Measurements on Nb2CP (P63/mmc) find a density of 7.09 g/cm³ (theoretical density from lattice parameters). r²SCAN predicts that Nb$_{2}$CP MAX phase has a density of 6.96 g/cm³, an energy above competing phases of 11 meV/atom, a cohesive energy of 6.85 eV/atom and a states at Fermi level of 0.33 per eV per atom.
HSE06 predicts that monoclinic InAsTe$_{3}$ (P2$_{1}$/m, monoclinic) has a computed band gap of 0.10 eV.
r²SCAN predicts that hexagonal BaAu$_{2}$Sn (P6$_{3}$/mmc, hexagonal) has a computed band gap of 0.00 eV.
optB86b-vdW gives RbNaAgSeCl (Cmc21) a magnetic moment of 0.00 μB/atom.
r²SCAN+rVV10 gives interstitial Ag in rhombohedral CdZr$_{3}$Se$_{3}$S$_{4}$ (R-3, rhombohedral) a volume that one added Ag atom takes up of -2.7 Å³ and a change of the cell's net moment with one Ag atom added of 0.00 μB.
r²SCAN predicts that interstitial H in rhombohedral TiWC$_{2}$ (R3m, rhombohedral) (remark: in a cell of 12 atoms) has a binding energy of one added H atom of -1.41 eV and a volume that one added H atom takes up of 3.0 Å³.
Measurements on Sb2Te2Se (R-3m) find a volume of 30.32 Å³/atom (302 K, diffraction). rev-vdW-DF2 gives tetradymite-type Sb$_{2}$Te$_{2}$Se (R-3m, rhombohedral) a volume of 30.9 Å³/atom.
GGA-PBEsol predicts that tetragonal YbSn (P4/mmm, tetragonal) has a formation energy of -0.69 eV/atom.
HSE06 gives rhombohedral Na$_{3}$CaY$_{3}$O$_{7}$ (R3, rhombohedral) a formation energy of -2.89 eV/atom.
r²SCAN+rVV10 gives monoclinic PbSn$_{9}$O$_{20}$ (P2/m, monoclinic) a density of 7.25 g/cm³, an energy above competing phases of 6 meV/atom and a cohesive energy of 4.90 eV/atom.
r²SCAN gives cubic Sr$_{8}$O$_{7}$ (Fm-3m, cubic) a density of 4.76 g/cm³, an energy above competing phases of 63 meV/atom and a cohesive energy of 5.00 eV/atom.
r²SCAN gives hexagonal RbCaAu$_{2}$As$_{2}$ (P-6m2, hexagonal) a volume of 26.2 Å³/atom.
r²SCAN predicts that orthorhombic ZrAsN (Cmcm, orthorhombic) has a formation energy of -1.20 eV/atom.
HSE06+D3 gives trigonal GeSi$_{15}$C$_{16}$ (P3m1, trigonal) a magnetic moment of 0.00 μB/atom.
r²SCAN+U gives orthorhombic CuMo$_{2}$O$_{6}$ (Amm2, orthorhombic) a bulk modulus of 114 GPa.
HSE06 predicts that orthorhombic holmium aluminate (remark: 4f levels left out) has a computed band gap of 7.64 eV.
r²SCAN predicts that cubic TaVSiO$_{7}$ (P2$_{1}$3, cubic) has a density of 3.95 g/cm³, an energy above competing phases of 10 meV/atom and a cohesive energy of 6.60 eV/atom.
r²SCAN+rVV10 predicts that tetragonal SrCu$_{2}$SiSe$_{4}$ (I-42m, tetragonal) has a shear modulus of 19 GPa and a Young's modulus of 51 GPa.
HSE06 gives triclinic Zn$_{30}$SiTe$_{29}$ (P1, triclinic) a computed band gap of 0.00 eV.
HSE06 predicts that orthorhombic CsBaHfTaO$_{6}$ (Cmcm, orthorhombic) has a computed least direct gap of 3.60 eV.
HSE06 predicts that orthorhombic KAlTaO$_{3}$F$_{3}$ (Ima2, orthorhombic) has a computed least direct gap of 6.56 eV.
r²SCANh gives triclinic Ag$_{15}$InAl$_{16}$Te$_{8}$S$_{24}$ (P1, triclinic) a computed band gap of 1.96 eV.
r²SCAN gives rhombohedral Ti$_{4}$Hg$_{2}$InC$_{3}$ (R3m, rhombohedral) a volume of 14.6 Å³/atom.
RPBE gives rhombohedral Ca$_{6}$Zn$_{2}$As$_{2}$Se$_{5}$ (R-3m, rhombohedral) (compare: mixture) a volume in RPBE of 25.74 Å³ per atom and a formation energy in RPBE of -1.507 eV per atom.
HSE06 predicts that orthorhombic RbSrB$_{3}$O$_{6}$ (C222$_{1}$, orthorhombic) has a computed band gap of 5.97 eV.
r²SCAN predicts that the (100) tetragonal Nb$_{4}$FeGa surface (P4/mcc, tetragonal) has a surface energy of 2.26 J/m2.
r²SCAN+U predicts that Ca8La8CuFe8Ta7O48 (P1) has a density of 6.64 g/cm³ and an energy above competing phases of 33 meV/atom.
r²SCAN+U predicts that rhombohedral Al$_{3}$MoO$_{6}$ (R32, rhombohedral) has a computed band gap of 4.06 eV.
r²SCAN+rVV10 predicts that trigonal Ca$_{2}$CdO$_{3}$ (P-3m1, trigonal) has a magnetic moment of 0.00 μB/atom.
r²SCAN gives RhBO3 (R-3c) a density of 5.96 g/cm³, an energy above competing phases of -39 meV/atom and a cohesive energy of 5.79 eV/atom.
r²SCAN predicts that rhombohedral AcAlF$_{6}$ (R-3, rhombohedral) has a bulk modulus of 79 GPa.
r²SCAN predicts that the (112) tetragonal SrZn$_{2}$Si$_{2}$ surface (I4/mmm, tetragonal) has a work function of 3.93 eV.